First-principles data

rock-salt KCl
functional: vdW-DF3-opt2
polycrystalline shear modulus G: 10.9 GPa
orientation-averaged Young's modulus: 27.8 GPa
isotropic Poisson's ratio: 0.274
c$_{11}$: 51.3 GPa
c$_{12}$: 5.1 GPa
c$_{13}$: 5.1 GPa
lab value: shear modulus = 10.5 GPa (rocksalt), Young's modulus = 24 GPa (298 K, forged single crystal), Poisson's ratio = 0.29 (rocksalt), C11 = 40.32 GPa (single crystal), C12 = 6.9 GPa (295 K)

skutterudite Os$_{4}$CeP$_{12}$
functional: OFR2
polycrystalline shear modulus G: 126 GPa
orientation-averaged Young's modulus: 307 GPa
isotropic Poisson's ratio: 0.223
c$_{11}$: 360 GPa
c$_{12}$: 97.3 GPa
c$_{13}$: 97.3 GPa

CdI2-type CoBr$_{2}$
functional: r²SCAN+D3
remark: D3 may have made this false
polycrystalline shear modulus G: 13.0 GPa
orientation-averaged Young's modulus: 33.3 GPa
isotropic Poisson's ratio: 0.279
c$_{11}$: 73.1 GPa
c$_{12}$: 27.3 GPa
c$_{13}$: 8.8 GPa

hübnerite (manganese(II) tungstate)
functional: r²SCANh
polycrystalline shear modulus G: 55.2 GPa
orientation-averaged Young's modulus: 147 GPa
isotropic Poisson's ratio: 0.329
c$_{11}$: 213 GPa
c$_{12}$: 98.7 GPa
c$_{13}$: 113 GPa

magnesite (MgCO$_{3}$)
functional: vdW-DF2
polycrystalline shear modulus G: 64.5 GPa
orientation-averaged Young's modulus: 160 GPa
isotropic Poisson's ratio: 0.244
c$_{11}$: 241 GPa
c$_{12}$: 67.6 GPa
c$_{13}$: 52.1 GPa
lab value: shear modulus = 67.93 GPa (calcite type, 298 K, Hill average from measured single-crystal stiffnesses, ultrasonic pulse), Young's modulus = 169.7 GPa (magnesite), Poisson's ratio = 0.247 (magnesite), C11 = 260.3 GPa (Brillouin spectroscopy), C12 = 75.6 GPa (magnesite, 298 K), C13 = 58.8 GPa (magnesite)

L12 Cu3Au in Pm-3m
functional: SCAN
polycrystalline shear modulus G: 55.0 GPa
orientation-averaged Young's modulus: 149 GPa
isotropic Poisson's ratio: 0.350
c$_{11}$: 210 GPa
c$_{12}$: 143 GPa
c$_{13}$: 143 GPa
lab value: C11 = 187 GPa (L1_2, single crystal, 298 K), C12 = 138.3 GPa (fcc, single crystal, ordered); Cu3Au (fcc, Fm-3m): Young's modulus = 114.74 GPa (polycrystal)

CuAu-type IrNb
functional: HSE06+D3
polycrystalline shear modulus G: 131 GPa
orientation-averaged Young's modulus: 344 GPa
isotropic Poisson's ratio: 0.319
c$_{11}$: 532 GPa
c$_{12}$: 177 GPa
c$_{13}$: 218 GPa
lab value: Young's modulus = 268 GPa (L1_0)

W$_{5}$B$_{21}$ in P6$_{3}$/m
functional: r²SCAN+D3
polycrystalline shear modulus G: 262 GPa
orientation-averaged Young's modulus: 609 GPa
isotropic Poisson's ratio: 0.161